Simulation summary

According to OFR2, W₂NiAl₃ [R-3m] (uniaxial strain ∥ [0001]: -4.5%) has a density of states within about 0.2 eV of the Fermi energy of 0.382 states/eV per atom, an E(ε) − E(0) of 40.37 meV per atom and a σ_uniaxial (tensile > 0) of -21.42 GPa.
At the BEEF-vdW level, rhombohedral lanthanum ferrite (ε_biax = -1.2% in the (0001) plane) shows a density of states within about 0.2 eV of the Fermi energy of 0.592 states/eV per atom, a spin polarization near the Fermi level of -56.08 % and a largest local magnetic moment (spin contribution) of 2.936 Bohr magnetons. As measured, unstrained LaFeO3 (Pnma) has an ordered moment of 4.4 μB (for Fe, 110 K, neutron powder diffraction).
According to DFT-LDA, Ta₄Nb₂C₃ [P31m] has a density of states within about 0.2 eV of the Fermi energy of 0.288 states/eV per atom.
According to MS1, Ca₂MoCuN₂ [Pmmm] has a density of states within about 0.2 eV of the Fermi energy of 0.451 states/eV per atom, a spin polarization near the Fermi level of -53.26 % and a largest local magnetic moment (spin contribution) of 1.745 Bohr magnetons.
At the r2SCAN meta-GGA level, Ba2Rh [P63mc] shows a density of states within about 0.2 eV of the Fermi energy of 0.665 states/eV per atom, an isotropically averaged Drude plasma energy of 2.546 eV, an intraband plasma energy for polarisation parallel to the basal plane of 2.241 eV, a c-axis Drude plasma frequency of 3.065 eV, a ⟨ρλ⟩ (orientational average) of 31.00 10⁻¹⁶ Ω m² and an in-plane ρλ product of 41.83 10⁻¹⁶ Ω m².
According to WC, TaV₂W₃C₃ [P3m1] has a density of states within about 0.2 eV of the Fermi energy of 0.406 states/eV per atom.
At the BLYP level, Sc₂CrAuC [P4/mmm] (4 GPa) shows a density of states within about 0.2 eV of the Fermi energy of 0.623 states/eV per atom and a spin polarization near the Fermi level of 8.42 %.
According to HSE06 hybrid DFT, Co2Al2Si [P-3m1] has a density of states within about 0.2 eV of the Fermi energy of 0.425 states/eV per atom, a Voigt–Reuss–Hill shear modulus of 104.0 GPa, a Hill Young's modulus E_H of 261.7 GPa, an elastic constant C11 of 316.2 GPa, an elastic constant C12 of 144.2 GPa and an elastic constant C13 of 95.97 GPa.
At the BEEF-vdW level, CoNi₃S₄ [P-43m] shows a density of states within about 0.2 eV of the Fermi energy of 0.789 states/eV per atom, a spin polarization near the Fermi level of 27.69 % and a largest local magnetic moment (spin contribution) of 1.125 Bohr magnetons.
According to r2SCAN meta-GGA, Ti₅Ir [P4/mmm] has a density of states within about 0.2 eV of the Fermi energy of 1.135 states/eV per atom, an isotropically averaged Drude plasma energy of 4.233 eV, an intraband plasma energy for polarisation parallel to the basal plane of 4.895 eV, a c-axis Drude plasma frequency of 2.412 eV, a ⟨ρλ⟩ (orientational average) of 8.854 10⁻¹⁶ Ω m² and an in-plane ρλ product of 6.650 10⁻¹⁶ Ω m².
At the r2SCAN+SOC level, Heusler ScCo₂Sn (ε_biax = -1.5% in the (001) plane) shows a density of states within about 0.2 eV of the Fermi energy of 0.394 states/eV per atom, a largest local magnetic moment (spin contribution) of 0.867 Bohr magnetons and a largest magnitude of the atomic orbital moment μ_L of 0.024 Bohr magnetons. Measurements on unstrained ScCo2Sn (Fm-3m) find an ordered moment of 0.55 μB (for Co, magnetization at 5 K).
According to DFT (PBEsol), HfPd₆Zn [P4/mmm] has a density of states within about 0.2 eV of the Fermi energy of 0.804 states/eV per atom.